{"formula": "MnCoNiSi", "sg": "F-43m", "xc": "r2SCAN meta-GGA", "modulus of elasticity in shear [GPa]": 96, "Young's modulus [GPa]": 248}
{"formula": "MnTi₂O₄(1 0 0)", "sg": "Pnnm", "xc": "r2SCAN meta-GGA", "γ_surf [J/m^2]": 1.3}
{"formula": "ThSiC₂", "sg": "Pbca", "xc": "r2SCAN meta-GGA", "ΔHf [eV per atom]": -0.1}
{"formula": "Ba₃Sr₄Ge₁₃", "sg": "P2₁/m", "xc": "r2SCAN meta-GGA", "modulus of elasticity in shear [GPa]": 30, "Young's modulus [GPa]": 74}
{"formula": "Cs₈TlPb₈Br₂₃(1 3 0)", "sg": "Cm", "xc": "r²SCAN+rVV10", "remark": "perhaps lowered by a distortion", "γ_surf [J/m^2]": 0.3}
{"formula": "CeTh₃O₈", "sg": "C2/m", "xc": "r2SCAN meta-GGA", "compression modulus [GPa]": 197}
{"formula": "TlIn₁₁Si₁₂Se₃₆", "sg": "P321", "xc": "HSE06+D3", "ΔHf [eV per atom]": -0.6}
{"formula": "Li₂Ca₂MgSn₂Te₆", "sg": "R3̄m", "xc": "HSE06 hybrid DFT", "calculated band gap [eV]": 1.3}
{"formula": "Tl₂W₂O₇", "sg": "P1̄", "xc": "r²SCAN+U+rVV10", "ρ [g/cc]": 8.69}
{"formula": "Mg₁₅CdO₁₆", "sg": "R3̄m", "xc": "HSE06 hybrid DFT", "atomic volume [Å³ per atom]": 10}
{"formula": "Mg₃Pt₃Au₂B(202̄1)", "sg": "P6̄2m", "xc": "r2SCAN meta-GGA", "γ_surf [J/m^2]": 1.3}
{"formula": "zinc silicon nitride (ZnSiN₂)", "sg": "P3m1", "xc": "HSE06 hybrid DFT", "atomic volume [Å³ per atom]": 9}
{"formula": "Ta₄SiTe₄", "sg": "P4/m", "xc": "r²SCAN+rVV10", "total magnetic moment per atom [μB/atom]": 0.0}
{"formula": "Pd₁₆B₃(1 1 1)", "sg": "C2/c", "xc": "r2SCAN meta-GGA", "γ_surf [J/m^2]": 1.6}
{"formula": "Rh₈Sn₃₂H", "sg": "P2", "case": "spin-paired calculation", "xc": "r2SCAN meta-GGA", "ρ [g/cc]": 8.20, "cohesion energy [eV per atom]": 3.85, "DOS at the Fermi level [per eV per atom]": 0.332}
{"formula": "willemite-type zinc orthogermanate", "xc": "r²SCAN+rVV10", "atomic volume [Å³ per atom]": 13, "lab value": "volume 13.41 Å³/atom (diffraction)"}
{"formula": "ReCo", "sg": "P6̄m2", "xc": "r2SCAN meta-GGA", "atomic volume [Å³ per atom]": 13}
{"formula": "AgAuSe", "sg": "C2/m", "xc": "r2SCAN meta-GGA", "total magnetic moment per atom [μB/atom]": 0.0}
{"formula": "Co2As2O7", "sg": "P21/c", "xc": "HSE06 hybrid DFT", "calculated band gap [eV]": 3.0}
{"formula": "HfTi4N4", "sg": "I4/m", "xc": "r2SCAN meta-GGA", "calculated band gap [eV]": 0.0}
{"formula": "molybdic oxide (MoO₃)", "sg": "P4/ncc", "xc": "r²SCAN+U+rVV10", "atomic volume [Å³ per atom]": 13, "lab value": "MoO3 (Pnma): volume 12.69 Å³/atom (diffraction)"}
{"formula": "Ba3Sc4O9", "sg": "R-3", "xc": "r²SCAN+rVV10", "ρ [g/cc]": 5.36, "formation energy ΔEcp relative to the most competing phases [meV/atom]": -20, "cohesion energy [eV per atom]": 6.67}
{"formula": "SnGeO₂F₄", "sg": "C2/m", "xc": "HSE06 hybrid DFT", "calculated lowest direct bandgap [eV]": 4.83, "calculated band gap in the presence of spin-orbit coupling [eV]": 4.70}
{"formula": "LaOs", "sg": "P6₃/mmc", "xc": "DFT-LDA", "compression modulus [GPa]": 113}